DFT results

When h-MgO (P63/mmc) is calculated with PET-OMAD-S (machine-learned potential), the mean atomic volume is 11 Å3/atom. Measurements on MgO (Fm-3m) find a volume of 9.34 Å³/atom (diffraction).
When P substituting for C (site 1 of 2) in SiC (Cmc21) (under +2% of biaxial strain in the (11-20) plane, 1 in 16) is calculated with PET-OMAD-S+D3(BJ) (machine-learned potential), the substitutional energy is 1.2 eV.